DFT results

InTe in C2/m | PBE+D3(BJ) | cell volume per atom: 30 A^3/atom [measured: InTe (Fm-3m): volume 29.22 Å³/atom (diffraction)]
In3PAsSb in Cm, +3% strain applied along the [100] axis | GGA-PBEsol | cell volume per atom: 29 A^3/atom